3R-tungsten disulfide, atomically thin sheet, layer count 2
functional: HSE
theoretical E_gap: 1.99 eV
measured: WS2 (R3m): optical gap 2.12 eV (nanostructure, 1 layer, 12 K, reflection contrast)

ordered W₀.₅Mo₀.₅Te₂ (space group Cm)
functional: HSE06@PBE
theoretical E_gap: 1.23 eV

Ni₄HfAs₂ (space group P4₂/mnm)
functional: r²SCAN
theoretical E_gap: 0.00 eV

ordered Sn₀.₈Ge₀.₂Se₀.₂Te₀.₈(112̄0) surface (space group R3m), 4.4 Å thick film
functional: DFT-LDA
theoretical E_gap: 0.79 eV

NaCl-type barium sulfide
functional: PBE0@PBE
theoretical E_gap: 3.72 eV
measured: band gap 3.8 eV (rock salt, indirect)

AlSb (space group F-43m), (110) surface, 6.6 Å film
functional: GGA-PBE
remark: doubtful: the gap is so narrow that the bands may be crossed or inverted
theoretical E_gap: 0.05 eV
measured: bulk AlSb (F-43m): band gap 1.65 eV (indirect)

AlCuCo(110) surface (space group F4̄3m), 9.7 Å thick film
functional: r²SCAN
theoretical E_gap: 0.00 eV

Ag₂BaS₂(112̄0) surface (space group P3̄m1), 6.6 Å thick film
functional: HSE06@PBE
theoretical E_gap: 2.14 eV

diamond cubic Si (space group Fd-3m), (111) surface, 9.5 Å film, hydrogen-capped
functional: HSEsol
theoretical E_gap: 1.73 eV
measured: bulk Si (diamond cubic, Fd-3m): band gap 1.1 eV

hexagonal sodium bismuthide (space group P6₃/mmc)
functional: HSE
theoretical E_gap: 0.24 eV
measured: Na3Bi (6-layer polytype, P63/mmc): band gap 0.07 eV (film, 3 layers, 4.5 K, scanning tunnelling spectroscopy)

Nb₂CrCN₂(001) surface (space group Immm), 13.8 Å thick film
functional: GGA-PBEsol
theoretical E_gap: 0.00 eV

Mg2ZnSi2 (space group P2/c), (001) surface, 6.7 Å film
functional: GGA-PBE
theoretical E_gap: 0.00 eV